DFT results

Formula & Symmetry & Case & Functional & Remark & Result & expt. \\
\hline
Sr2BiNbO6 & Pmm2 & - & PBE & - & average electron effective mass 1.83 mₑ & - \\
Ti$_2$S$_3$Te & P3m1 & - & rev-vdW-DF2 & - & volume per atom 21.0 Å³ per atom & - \\
GaAlPSb & Pmm2 & - & PBE & - & calculated bandgap energy 0.23 eV & - \\
BaCaYNbO$_6$ & F$\bar{4}$3m & - & PBEsol & doubtful: it includes the strain energy of another functional's geometry & ΔH$_f$ -3.07 eV per atom & - \\
Ba$_4$Se$_3$S & Pm$\bar{3}$m & - & GW (G0W0 from PBE) & - & calculated direct band gap 3.180 eV & - \\
Tl$_2$CdSnTe$_4$ & I$\bar{4}$2m & uniaxially strained by -1.5% along [110] & MS2 & doubtful & average electron effective mass 0.19 mₑ & - \\
trigonal Se & P3$_2$21 & (0001)-plane biaxial strain: -3.6% & MACE-MPA-0+D3(BJ) (machine-learned potential) & doubtful: it relaxed to a cell whose proportions differ from the given one's by over 8% & minimum optical phonon frequency ω$_{min}$ at the Γ point (imaginary modes negative) 87.56 1/cm & - \\
perovskite YCrO$_3$ & - & (110)-layered antiferromagnetic order & PBE & - & maximum local spin moment 2.271 μB & YCrO3 (Pnma): ordered moment 2.45 μB (for Cr, at 12 K, by neutron diffraction, on a powder) \\
CaPtCdSn & Amm2 & - & PBE & doubtful: the k-mesh, or the interpolation on it, may be too coarse & electronic density of states near the Fermi level (within about 0.2 eV) 0.326 states/eV per atom & - \\
rhombohedral NaNbO$_3$ & R3c & (0001)-plane biaxial strain: +1.6% & PBEsol & - & lattice strain perpendicular to the (0001) planes -1.011 % & - \\
MgCd4ZnS6 & P3m1 & +1.2% biaxial strain in the (10-10) plane & r2SCAN & - & average electron effective mass 0.19 mₑ & - \\
IrPt$_7$Si$_8$ & Pm & (100)-plane biaxial strain: -3% & MACE-MPA-0 (machine-learned potential) & - & strain energy 30.26 meV atom⁻¹; average in-plane normal stress (+ tensile, − compressive) -10.77 GPa & - \\